## LuSbO₄ in P2₁2₁2
SevenNet-0+D3(BJ) (machine-learned potential) results
bulk modulus B0: 159 GPa

## TiO2 in P3221, -1.5% biaxial strain in the (0001) plane
PBEsol results
V/N: 19.5 Å³/atom
measured: unstrained TiO2 (P42/mnm): volume 10.41 Å³/atom (diffraction)

## α-trilithium hexahydroaluminate, +3% uniaxial strain along [0001]
AM05 results
electron effective mass: 0.61 mₑ

## aluminum orthotantalate in C2/c, +0.75% biaxial strain in the (001) plane
PBEsol results
hole conductivity effective mass (directional harmonic mean): 0.970 mₑ
energy relative to the unstrained structure: 0.552 meV per atom
⟨σ∥⟩ (tension positive): 1.333 GPa

## ordered Sn₀.₃Si₀.₂Ge₀.₅ in R3m
PBE results
density of states within about 0.2 eV of the Fermi energy: 0.071 states/eV per atom

## ordered ZnS₀.₅Se₀.₂₅Te₀.₂₅ in R3m
PET-OMAD-S (machine-learned potential) results
V/N: 22.1 Å³/atom

## Sn₂GeSe₆, nanosheet, +1.5% biaxial strain in its plane
PET-OMat-S (machine-learned potential) results
remark: without LO-TO splitting
highest Γ-point phonon frequency: 257 cm⁻¹

## Sr₂RuSnO₆ (strontium ruthenium tin oxide) in I4/m, at 5 GPa
PBEsol results
density of states within about 0.2 eV of the Fermi energy: 0.495 states/eV per atom
DOS spin polarization near EF: -99.49 %
largest local magnetic moment (spin contribution): 1.040 μ_B

## ordered In₀.₇₅Al₀.₂₅P₀.₇₅As₀.₂₅ in P3m1
PBEsol results
remark: doubtful: the k-mesh, or the interpolation on it, may be too coarse
average high-frequency dielectric constant: 11.29

## ordered In₀.₅Ga₀.₅P₀.₅As₀.₅ in R3m, +2.4% biaxial strain in the (0001) plane
LDA results
remark: without LO-TO splitting
highest Γ-point phonon frequency: 315 cm⁻¹

## InAlN2 in P3m1, +2% biaxial strain in the (0001) plane, other dimensions held
PBE+D3(BJ) results
energy relative to the unstrained structure: 11.25 meV per atom
⟨σ∥⟩ (tension positive): 6.659 GPa

## FeNiB₂ (iron nickel boride) in I-4m2, -3.6% biaxial strain in the (001) plane
PBE results
length of lattice vector a: 2.848 angstrom
unit-cell edge length c: 15.26 angstrom
D_calc: 7.310 g cm⁻³
mean nearest-neighbour (NN) spacing: 1.935 angstrom
d_min(Ni–first shell): 2.106 angstrom
maximum first-shell bond length around nickel: 2.205 angstrom

## IrPtCu₉Al intermetallic in Imm2, -1.5% biaxial strain in the (001) plane
LDA results
V/N: 11.8 Å³/atom

## zinc-blende CdS in F-43m, at 1 GPa
LDA results
hole conductivity effective mass (directional harmonic mean): 0.280 mₑ
measured: CdS (wurtzite, zincblende) at ambient pressure: hole mass 0.8 m_e (300 K)

## PbCdSSe in P6₃mc, -2.25% uniaxial strain along [0001], other dimensions held
PET-OMat-S (machine-learned potential) results
energy relative to the unstrained structure: 3.119 meV per atom
uniaxial stress (tension positive): -1.553 GPa

## ε-titanium(II) hydride, +0.8% biaxial strain in the (001) plane
vdW-DF2 results
V/N: 7.7 Å³/atom
measured: unstrained TiH2 (I4/mmm): volume 7.25 Å³/atom (diffraction)

## Mn6InSn in P-6m2
LDA results
remark: not the ground state
density of states within about 0.2 eV of the Fermi energy: 1.631 states/eV per atom
DOS spin polarization near EF: 46.07 %
largest local magnetic moment (spin contribution): 1.411 μ_B

## W2MoSi6 in C222, +0.75% biaxial strain in the (001) plane
PBEsol results
V/N: 13.4 Å³/atom

## CaPt₅ intermetallic in P6/mmm, -1% biaxial strain in the (11-20) plane
PBEsol results
V/N: 17.6 Å³/atom

## CuPt-ordered In₀.₅Ga₀.₅P in R3m, +1% uniaxial strain along [0001]
PW91 results
electron effective mass: 0.05 mₑ
measured: In0.5Ga0.5P (partially ordered, R3m): electron mass 0.08 m_e (film, from linear shift of interface free-electron to acceptor line in GaAs/In0.5Ga0.5P heterostructure, magneto-photoluminescence)

## CuAu-ordered AlInAs2 in P-4m2, +1.6% uniaxial strain along [110], other dimensions held
GW (G0W0 from PBE) results
calculated minimum direct band gap: 1.046 eV

## ordered Hf₀.₂₅Zr₀.₂₅Ti₀.₅Si in Pm, +3% uniaxial strain along [010], other dimensions held
PET-OMAD-S (machine-learned potential) results
energy relative to the unstrained structure: 10.53 meV per atom
uniaxial stress (tension positive): 6.772 GPa

## GaAl₂N₃ (gallium aluminum nitride) in P3m1
PBEsol results
bulk modulus B0: 198 GPa

## AuBe5-type LuCu₅, -1% biaxial strain in the (001) plane
PBEsol results
density of states within about 0.2 eV of the Fermi energy: 0.531 states/eV per atom
energy relative to the unstrained structure: 1.361 meV per atom
⟨σ∥⟩ (tension positive): -1.699 GPa